We ran HSE06 on SbIO6 in Pn-3 and found that its computed smallest direct gap is 2.83 eV.

We ran r²SCAN+rVV10 on Mg3NCl3 in Pm-3m, #221 and found that its computed smallest direct gap is 3.17 eV.

When MgSn2WO6 in R3, #146 is calculated with HSE06, the computed smallest direct gap is 2.71 eV.

When RbAgHfTe3 in P21/m, #11 is calculated with HSE06, the computed smallest direct gap is 0.77 eV.

We ran HSE06 on KLiSiAs2 in I-4m2, #119 and found that its computed smallest direct gap is 1.01 eV.

We ran HSE06 on polar lithium osmate and found that its computed smallest direct gap is 2.00 eV.

As measured, PbBr2 (Pnma) has an optical gap of 3.97 eV (8 K, polarized reflectance). We ran HSE06 on PbBr2 in Pnnm and found that its computed smallest direct gap is 3.44 eV.

As measured, LiAsSe2 (Cc) has a band gap of 1.11 eV (powder). When LiAsSe2 in Cc, #9 is calculated with HSE06, the computed smallest direct gap is 1.23 eV.

We ran HSE06 on dibasic lead sulfate in P21/m, #11 and found that its computed smallest direct gap is 3.94 eV.

When GaSiSe in R-3m is calculated with HSE06+D3, the computed smallest direct gap is 1.58 eV, the density is 4.37 g/cm³ and the formation energy ΔEcp relative to the most competing phases is 5 meV/atom.

When SrGeCl4 in Pmn21 is calculated with HSE06, the computed smallest direct gap is 4.20 eV.

We ran r²SCAN+D4 on bismuth(III) chloride in Pnma, #62 and found that its computed smallest direct gap is 3.90 eV.

When MgCd2P2 in P-3m1, #164 is calculated with HSE06, the computed smallest direct gap is 1.24 eV.

When Rb4Ta3SbO12 in C2 is calculated with r2SCAN, the computed smallest direct gap is 4.10 eV.

When Tl2V4O10(TeO3) in P1, #1 is calculated with HSE06, the computed smallest direct gap is 3.00 eV.

We ran HSE06 on NaMn2SbS in P4mm, #99 and found that its computed smallest direct gap is 1.60 eV.